Computed values

Formula	Symmetry	Functional	Volume [A^3/atom]	experiment
Co2B	I4/mcm	MACE-MPA-0 (a learned potential that was trained on PBE), at its own relaxed structure and not DFT's	8.6	volume = 8.85 Å³/atom (diffraction)